Calculated properties

the learned potential PET-MAD, at its own relaxed structure and not DFT's run on monoclinic Bi2Ru3La6 in C2/m finished: volume in a learned potential, at its own relaxed structure = 30.46 Å³ per atom, formation energy in a learned potential, at its own relaxed structures = -0.479 eV per atom, energy above rivals in a learned potential, at its own relaxed structures = 179 meV per atom
HSE06 run on Ba2CuAuO2 in R-3m finished: computed least direct gap = 2.62 eV
PBE run on hexagonal Fe3Mn3CaP4 in P-6m2 finished: formation energy = -0.6 eV per atom
r²SCAN run on cubic PuB6 (plutonium hexaboride) in Pm-3m finished: volume = 10 Å³ per atom [measured: volume 10.14 Å³/atom (diffraction)]